We ran PBE0 on HfGeO₄ (P-42₁m) and found that its calculated Eg (direct) is 4.799 eV.

When LiSbS₂ (C2/c) is calculated with r2SCAN+D3(BJ), the cell volume per atom is 20.5 Å3/atom.

We ran r²SCAN on Sc₂AlBi₃ (P-6m2) (remark: doubtful: it includes the strain energy of another functional's geometry) and found that its E_f is -0.37 eV per atom.

We ran PET-OMAD-S (machine-learned potential) on Ga₅BN₄Sb₂ (P3m1) and found that its lowest zone-center optical phonon frequency (negative if imaginary) is 26.10 cm-1.

When ZnCdO2 (Cm) (-1% biaxial strain in the (010) plane) is calculated with PBE, the largest Zn–ligand distance in the first coordination shell is 2.043 angstrom and the relative change in the (010) interplanar spacing is 1.227 %.

Experiment gives Ni (Fm-3m) a volume of 10.94 Å³/atom (293 K, diffraction). When Ni (I4/mmm) is calculated with PBE, the cell volume per atom is 11.0 Å3/atom.

We ran rigid-ion Morse (force field) on Sn3SiO8 (Immm) (remark: without LO-TO splitting) and found that its highest-frequency Γ mode without LO–TO splitting is 932 cm-1.

In experiments on WO3 (P21/c), the smallest direct gap is 3.5 eV (direct optical gap, photoelectrochemical). When WO₃ (P-42₁m) is calculated with PBE, the calculated Eg (direct) is 1.177 eV.

We ran PET-OMat-S (machine-learned potential) on Mg₂Cd₄S₃Te₃ (P3m1) and found that its elastic tensor component C44 is 11.82 GPa, its Poisson's ratio from the Hill-averaged bulk and shear moduli is 0.345, its longitudinal wave velocity of the polycrystalline aggregate is 3.667 km/s, its transverse elastic wave velocity in the polycrystal is 1.782 km/s and its Debye temperature from elastic wave velocities is 191.8 K.

When Co₄GaGe₃ (Pmc2₁) (at 6 GPa) is calculated with MS2, the mean density of states in a window of roughly ±0.4 eV centred on EF is 0.673 states/eV per atom.

We ran revTPSS on CdZn₃SSe₃ (R3m) and found that its electron effective mass m* is 0.11 m0.

We ran HSE06@PBE on BaSrZr2O6 (Imm2) (-3% biaxial strain in the (010) plane, other dimensions held) and found that its calculated bandgap is 5.63 eV.

In experiments on unstrained BaTiO3 (P4mm), the smallest direct gap is 3.05 eV (298 K, optical absorption). When rhombohedral BaTiO3 (R3m) (+3% biaxial strain in the (0001) plane, other dimensions held) is calculated with PBE0, the calculated Eg (direct) is 5.516 eV.

When SrHfNi2Sb2 (R3m) (-1% uniaxial strain along [1-100]) is calculated with PBEsol, the ⟨ε⊥⟩ is 0.402 %.

When Sc₃GaN₄ (P4/mmm) is calculated with GW (G0W0@PBE), the calculated bandgap is 1.12 eV.

We ran MACE-MPA-0 (machine-learned potential) on CuPt-ordered InGaP₂ and found that its elastic tensor component C44 is 30.65 GPa, its Poisson's ratio from the Hill-averaged bulk and shear moduli is 0.292, its calculated Vickers hardness (empirical relation) is 5.135 GPa, its longitudinal wave velocity of the polycrystalline aggregate is 5.194 km/s, its transverse elastic wave velocity in the polycrystal is 2.817 km/s and its Debye temperature from elastic wave velocities is 325.0 K.

We ran PBE0@PBE on a 2D slab of Mo₂Se₃Te and found that its calculated bandgap is 2.44 eV.

When a 2D slab of PbS is calculated with LAK, the E_vac − E_VBM is 4.71 eV.

When KCsClI (P4/mmm) is calculated with PBE (remark: doubtful), the hole effective mass (harmonic mean over directions) is 1.025 m0.

We ran PBE0 on Li₂ZnSnH₈ (P-1) (at 5 GPa) and found that its calculated Eg (direct) is 3.461 eV.

When IrCo3Si4 (R3) is calculated with MACE-MPA-0 (machine-learned potential), the lowest zone-center optical phonon frequency (negative if imaginary) is 122.7 cm-1.

When Ba₂ZrTiO₆ (P4/mmm) is calculated with WC, the calculated Eg (direct) is 1.966 eV.

We ran PBE on Zn2ZrTiO6 (R-3) (R-3 order with 0% unlike pairs) and found that its relative energy E_rel (reference: R3 ordering) is 14.76 meV per atom.

When YSc2AlN4 (C2) (+1.5% biaxial strain in the (100) plane) is calculated with GLLB-SC, the calculated bandgap is 1.71 eV.

When a 2D slab of WSe₂ is calculated with PBEsol, the EA is 3.47 eV.

We ran PBEsol on Sr₂RuNbO₆ (I4/m) (-0.5% biaxial strain in the (001) plane) and found that its cell volume per atom is 12.3 Å3/atom.

We ran rev-vdW-DF2 on Ge₂SbAsTe₅ (P3m1) (-1% biaxial strain in the (0001) plane) and found that its cell volume per atom is 28.6 Å3/atom.

We ran PBE on matlockite-type PbFBr and found that its calculated Eg (direct) is 2.652 eV.

We ran GFN1-xTB (tight binding) on ZrTi₄N₅ (R-3m) and found that its shear modulus (VRH average) is 119.9 GPa, its Young's modulus E in the Hill approximation is 307.7 GPa, its elastic tensor component C11 is 407.7 GPa, its elastic tensor component C12 is 165.3 GPa, its elastic tensor component C13 is 146.9 GPa and its elastic tensor component C33 is 391.7 GPa.

In the lab, unstrained Si3N4 (phase not stated) shows a static permittivity of 7.5 (300 K). When willemite-II Si₃N₄ (-4.5% biaxial strain in the (110) plane) is calculated with PBEsol, the static εr is 9.9.

When La₂Ru₃Fe₃Si₄ (P2/m) is calculated with vdW-DF-cx, the mean density of states in a window of roughly ±0.4 eV centred on EF is 0.847 states/eV per atom, the spin polarization near the Fermi level is -42.02 % and the maximum site-projected spin moment is 1.404 μ_B.

When Ga₂PAs (P-4m2) is calculated with PBE (remark: doubtful), the static εr is 14.6.